crystal & space group & case & method & remark & result & measured \\
\hline
Ga₂Mn₃O₈ & C2/m & - & r2SCAN+U+rVV10 & the magnetic order is undecided & max. atomic moment 3.34 μB; magnetization 0.94 T; min(E_non-FM) − EFM 1 meV per magnetic atom & - \\
Al₁₅Cu₁₆S₁₆SbSe₁₆ & C2 & - & HSEsol & - & computed band gap with SOC 1.78 eV; ρ_calc 4.33 g/cm³; E_compound − E_competing phases 32 meV/atom & - \\
Sb₂Sc₃ & P4/nmm & - & r2SCAN+rVV10 & the magnetic order is undecided & max. atomic moment 0.36 μB; magnetization 0.05 T; Fermi-level spin polarization magnitude 27 %; min(E_non-FM) − EFM 0.0 meV per magnetic atom & - \\
Fe₇Ni₅ & Cmmm & interstitial zinc atom (Znᵢ) & DFT-r2SCAN & with the framework broken & binding energy (BE) of one additional Zn atom -3.31 eV & - \\
Ga₄In₂O₉ & P-1 & (010)-oriented surface & r2SCAN+rVV10 & - & IE (semilocal DFT) 6.90 eV; χ (semilocal DFT) 4.40 eV & - \\
C₃V₂Zr₂ & C2/m & dilute-limit Cl incorporation & DFT-r2SCAN & - & heat of solution of chlorine on the carbon sublattice 0.24 eV; solution energy of Cl on the C site at saturation 3.22 eV; misfit volume of substitutional chlorine on the carbon sublattice 9.4 Å³ & - \\
ZrTaOs & Imma & (103) surface & DFT-r2SCAN & - & E_vac − EF 3.92 eV & - \\
HfSeTe & P3m1 & (0001)-oriented surface & the study of adsorption in BEEF-vdW (on RPBE's structures) & - & BEEF-vdW ensemble uncertainty in the H adsorption energy 0.09 eV & - \\
NiC2O4 & P21/c & - & DFT-HSE06 & - & formation energy per atom -1.29 eV atom⁻¹ & formation enthalpy -857.1 kJ/mol (National Bureau of Standards tables' recommended value) \\
Ca₂O₃Zn & C2/c & - & HSEsol & - & computed Eg (direct) 4.33 eV; ρ_calc 4.11 g/cm³; E_compound − E_competing phases 106 meV/atom & - \\
Cu₃O₆Pb & C2/m & - & DFT-r2SCAN & - & shear modulus of elasticity 38 GPa; Young's modulus 96 GPa & - \\
Bi₂Pb₃Te₆ & R-3m & - & DFT-HSE06 & - & computed Eg (direct) 1.00 eV; computed band gap with SOC 0.00 eV & - \\